Calculated properties

| crystal | space group | system | theory | result | experimental value |
|---|---|---|---|---|---|
| SrGa2O4 | P6322 | - | r²SCAN+rVV10 | volume 15 Å³/atom | SrGa2O4 (P21/c): volume = 14.42 Å³/atom (diffraction) |
| monoclinic Sr$_{5}$As$_{2}$P$_{6}$ | C2/m, monoclinic | - | G0W0 with spin-orbit coupling | calculated band gap 1.9 eV | - |
| chalcopyrite lithium gallium telluride | - | (110)-oriented surface | r²SCAN+rVV10 | surface energy 0.4 J/m2 | - |
| trigonal ZnHfN$_{2}$ | P3m1, trigonal | Se interstitial | the study of a defect (r²SCAN, against HSE06's band edges) | defect's formation energy in mid-gap, under the growth that favours it 6.18 eV; interstitial's formation energy in mid-gap, from its element 4.48 eV | - |
| rhombohedral Ti$_{11}$ReB$_{24}$ | R$\bar{3}$m, rhombohedral | - | r2SCAN meta-GGA | density 5.29 g/cm³; energy above competing phases 38 meV/atom; cohesive energy 6.79 eV/atom; states at Fermi level 0.23 per eV per atom | - |
| orthorhombic BaGa$_{2}$B$_{2}$O$_{7}$ | Cmcm, orthorhombic | (110)-oriented surface | r2SCAN meta-GGA | surface energy 0.9 J/m2 | - |
| monoclinic ScHf$_{5}$N$_{5}$ | C2/m, monoclinic | - | DFT-LDA | volume 12 Å³/atom | - |
| wurtzstannite CZTS | - | - | the study of doping limits (r²SCAN, against HSE06's band edges) | n-type doping limit below the conduction-band bottom 0.45 eV; p-type doping limit above the valence-band top 0.17 eV | - |
| tetragonal Hf$_{4}$NiGa | P4/mcc, tetragonal | (201)-oriented surface | r2SCAN meta-GGA | surface energy 2.1 J/m2 | - |
| monoclinic Hf$_{6}$CN$_{5}$ | C2/m, monoclinic | pH: 1 | a Pourbaix diagram (r²SCAN, with tabulated energies of ions and oxides) | driving force to decompose in water at pH 1 and 0.3 V 2.27 eV per atom; share of its atoms other than O and H that dissolve or leave as gas at pH 1 and 0.3 V 50 %; volume of the solids with oxygen that it turns into at pH 1 and 0.3 V, over its own 1.5 | - |
| Cu2NiMn3O8 | R-3m | - | r2SCAN meta-GGA | density 5.69 g/cm³; energy above competing phases -7 meV/atom; cohesive energy 4.82 eV/atom | - |
| cubic PtBiSb | P2$_{1}$3, cubic | - | r2SCAN meta-GGA | density 11.94 g/cm³; energy above competing phases 12 meV/atom; cohesive energy 3.89 eV/atom; states at Fermi level 0.18 per eV per atom | - |